Compound  Space group  System  Theory  Remark  Result  expt.
CoPt₂  Pnma  -  DFT-r2SCAN  -  spin polarization of the density of states at the Fermi level -31 %  -
ZnMo2O7  P21  Nb on Mo's site, site 2a at 0.39 0.62 0.34, in the growth that favours it most  r2SCAN with HSE06 band edges  further charges may be stable  formation energy for E_F in the middle of the band gap 1.61 eV  -
K₃Cu₂MnCl₉  P-3m1  -  DFT-HSE06  -  largest sphere-integrated Mn moment magnitude 4.46 Bohr magnetons; largest sphere-integrated Cu moment magnitude 0.64 Bohr magnetons  -
Cu2HgSiTe3S  Cm  -  r2SCAN+rVV10  -  root mean square displacement (RMSD) of S along the crystallographic a axis at 298 K 0.103 Å; square root of the b-axis mean-square displacement of S at 298 K 0.108 Å; S c-axis RMS displacement at 298 K 0.096 Å  -
La₃Co₇Cu₂  R-3m  -  r2SCAN with spin–orbit coupling  -  magnetocrystalline anisotropy constant 0.78 MJ/m³; magneto-crystalline anisotropy energy E_MCA 0.13 meV per magnetic atom  -
Y₂Ir₂Cu  Immm  193Ir Mössbauer spectrum  DFT-r2SCAN  -  Ir quadrupole splitting -5.67 mm/s; principal component of the electric field gradient at the iridium site -33.7 ×10²¹ V/m²; asymmetry parameter of the electric field gradient at Ir 0.76  -
α-cristobalite SiO2  P41212  at 300 K  DFT-r2SCAN  -  lattice thermal conductivity along the a axis within a single 100 nm grain 6.8 W/m·K; κ_L along b in a single 100 nm grain 6.8 W/m·K; single-grain lattice thermal conductivity κ_l (c axis, 100 nm grain) 7.4 W/m·K  -
KMnH2Cl8  P-1  -  r2SCAN+U+rVV10  -  magnetic moment at the Mn site 3.12 Bohr magnetons  -
MgIr₂Si  Cmcm  193Ir Mössbauer spectrum  DFT-r2SCAN  -  Ir quadrupole splitting 0.71 mm/s; principal component of the electric field gradient at the iridium site 4.24 ×10²¹ V/m²; asymmetry parameter of the electric field gradient at Ir 0.72  -
FeRh₂Pt  P4/mmm  -  r2SCAN with spin–orbit coupling  -  magnetocrystalline anisotropy constant 0.59 MJ/m³; magneto-crystalline anisotropy energy E_MCA 0.21 meV per magnetic atom; μ₀H_a 1.7 T; magnetic hardness parameter κ 0.96; theoretical (BH)_max 160 kJ/m³  -
ThCr₂B₆  Immm  -  HSE06 with spin–orbit coupling  -  intrinsic carrier concentration at 300 K 2.9e+21 per cm³; intrinsic carrier concentration at 600 K 2.9e+21 per cm³; intrinsic carrier concentration at 900 K 3e+21 per cm³  -
P6/mmm BaAg5(0001) on R-3m B(10-11)  -  -  r2SCAN+rVV10  this method failed a lab check: work of separation  W_sep 2.08 J/m^2  -
YAlTeO6  P-31c  Te vacancy  r2SCAN with HSE06 band edges  -  no. of unpaired e⁻ (charge +4) 0.00; no. of unpaired e⁻ (charge +3) 1; no. of unpaired e⁻ (charge +2) 2  -
RbCu₂VS₄  Ama2  F(S), Wyckoff site 4b, x = 0.25, y = 0.3, z = 0.51  r2SCAN with HSE06 band edges  further charges may be stable  no. of unpaired e⁻ (charge -1) 2  -
zinc(II) oxide  P3m1  -  r2SCAN with spin–orbit coupling  The undoped crystal's own electrons and holes change the coefficient by 10 μV/K or more up to 10¹⁸ per cm³ at 900 K, and the second set's often at heavier doping and lower temperature too. Those values hang on the gap, and on giving electrons and holes the same relaxation time. r2SCAN usually makes a gap too narrow. HSE06 gives these bands a gap of 2.44 eV  thermoelectric power of the undoped crystal at 600 K -793 μV/K  -
bismuth oxide iodate  Pca2₁  -  r2SCAN+rVV10  -  single-axis rms displacement u_rms (Bi, 0 K) 0.032 Å; single-axis rms displacement u_rms (I, 0 K) 0.034 Å; single-axis rms displacement u_rms (O, 0 K) 0.064 Å  -
GeIrSe₄  C2/m  -  r2SCAN+rVV10  -  principal component of the electric field gradient at the iridium site -8.64 ×10²¹ V/m²; asymmetry parameter of the electric field gradient at Ir 0.20  -
Sr2MnPt3Ge4  P-4m2  -  r2SCAN with spin–orbit coupling  -  local orbital moment on Mn for spin quantisation along the c axis 0.007 Bohr magnetons; Mn orbital moment for magnetization along the a axis 0.007 Bohr magnetons  -
Ca2Pt2Zn3  C2/m  -  DFT-r2SCAN  -  principal component of the electric field gradient at the platinum site 24.6 ×10²¹ V/m²; asymmetry parameter of the electric field gradient at Pt 0.58  -
RbCd₂F₆  P-31m  -  DFT-HSE06  -  largest sphere-integrated F moment magnitude 0.21 Bohr magnetons; largest sphere-integrated Cd moment magnitude 0.10 Bohr magnetons  -
Cs2PrBiS4  P2/m  -  DFT-HSE06  4f levels left out  calculated SOC-corrected band gap 2.12 eV; calculated direct band gap with SOC 2.39 eV  -
half-Heusler ErPdSb  -  -  revTPSS  4f levels left out  calculated band gap 0.1 eV  band gap = 0.28 eV (polycrystal, Arrhenius slope of high-temperature resistivity)
SrCu₃Au₂  P6/mmm  197Au Mössbauer spectrum  DFT-r2SCAN  -  Au quadrupole splitting -2.47 mm/s; principal component of the electric field gradient at the gold site -23.3 ×10²¹ V/m²; asymmetry parameter of the electric field gradient at Au 0.00  -
Ni₂PdPt  P4/mmm  -  DFT-r2SCAN  -  principal component of the electric field gradient at the platinum site 3.02 ×10²¹ V/m²; asymmetry parameter of the electric field gradient at Pt 0.00  -
FePt₄Au  P4/mmm  -  DFT-r2SCAN  -  principal component of the electric field gradient at the gold site -1.70 ×10²¹ V/m²; asymmetry parameter of the electric field gradient at Au 0.00; Au quadrupolar coupling constant C_Q (absolute value) 22.5 MHz; highest ν_NQR(Au) 11.3 MHz  -
Y4Ir2Au  R-3m  193Ir Mössbauer spectrum  DFT-r2SCAN  -  Ir quadrupole splitting 0.10 mm/s; principal component of the electric field gradient at the iridium site 0.64 ×10²¹ V/m²; asymmetry parameter of the electric field gradient at Ir 0.00  -
Fe5Pt6Ge  Immm  -  r2SCAN with spin–orbit coupling  -  magnetocrystalline anisotropy constant 1.30 MJ/m³; magneto-crystalline anisotropy energy E_MCA 0.27 meV per magnetic atom; μ₀H_a 2.7 T; magnetic hardness parameter κ 1.04; theoretical (BH)_max 301 kJ/m³  -
RbCu2HgCl6  P-1  -  r2SCAN+U+rVV10  -  principal component of the electric field gradient at the mercury site -57.3 ×10²¹ V/m²; asymmetry parameter of the electric field gradient at Hg 0.09  -
Li2CN2  I4/mmm  at 600 K  DFT-r2SCAN  -  κ_L along a 11 W/m·K; lattice contribution to the b-axis thermal conductivity 11 W/m·K; c-axis phonon thermal conductivity k_ph 7.7 W/m·K  -
Ag₃Sn₂Si₃P₆  I-43m  Se(P)  DFT-HSE06  -  trap level E_t − E_v (+1/-1) 0.36 eV; trap depth E_c − E_t (+1/-1) 0.15 eV  -
bismuth(III) carbonate  I2₁3  V(C)⁰, C-rich limit  DFT-r2SCAN  -  formation energy E_f 5.7 eV  -
Ag₂SnTe₂Se  Cmc2₁  -  r2SCAN+rVV10  -  root mean square displacement (RMSD) of Ag along the crystallographic a axis at 298 K 0.208 Å; square root of the b-axis mean-square displacement of Ag at 298 K 0.214 Å; Ag c-axis RMS displacement at 298 K 0.208 Å; root mean square displacement (RMSD) of Sn along the crystallographic a axis at 298 K 0.132 Å; square root of the b-axis mean-square displacement of Sn at 298 K 0.132 Å; Sn c-axis RMS displacement at 298 K 0.126 Å  -